Calculated properties

rev-vdW-DF2 gives S₂SnZn in P4mm, No. 99 (at p = 1 GPa) (remark: doubtful) a DOS within ~0.2 eV of E_F of 0.194 states/eV per atom. WC predicts that NiPd in R3̄m, No. 166 (ε_[112̄0] = -1.5%, uniaxial) has a DOS within ~0.2 eV of E_F of 1.673 states/eV per atom, a mean Fermi velocity ⟨v_F⟩ of 2.764 10⁵ m/s, a spin polarization P close to the Fermi level of -79.05 % and a largest local magnetic moment (spin contribution) of 0.809 μ_B. GGA-PBE predicts that PdPtTe2 in Pmmm (+3% uniaxial strain along [001]) has a DOS within ~0.2 eV of E_F of 0.236 states/eV per atom, a mean Fermi velocity ⟨v_F⟩ of 4.525 10⁵ m/s, a strain energy E_s of 4.525 meV/atom and a stress along the uniaxial loading direction (positive for tension) of 1.695 GPa. r2SCAN+D3(BJ) predicts that AuInSSe in P3m1 (remark: doubtful: the k-mesh, or the interpolation on it, may be too coarse) has a DOS within ~0.2 eV of E_F of 0.204 states/eV per atom. Experimentally, Se2Ta (P63/mmc) has a plasma energy of 0.746 eV (single crystal, along c, polarised reflectivity). PBE+D3(BJ) gives 3R-Se₂Ta a DOS within ~0.2 eV of E_F of 0.784 states/eV per atom, a mean Fermi velocity ⟨v_F⟩ of 2.761 10⁵ m/s, a Drude plasma energy ħω_p averaged over directions of 2.932 eV, an in-plane Drude plasma frequency of 3.469 eV, a ⟨ρλ⟩ (orientational average) of 16.88 10⁻¹⁶ Ω m² and a ρλ figure of merit for basal-plane transport of 11.84 10⁻¹⁶ Ω m². r²SCAN gives Be in P6₃/mmc, No. 194 a DOS within ~0.2 eV of E_F of 0.064 states/eV per atom. AM05 gives In2AlNAs2 in P3m1 a DOS within ~0.2 eV of E_F of 0.112 states/eV per atom. revPBE gives In₃Li in P6₃/mmc, No. 194 (remark: doubtful) a DOS within ~0.2 eV of E_F of 0.382 states/eV per atom.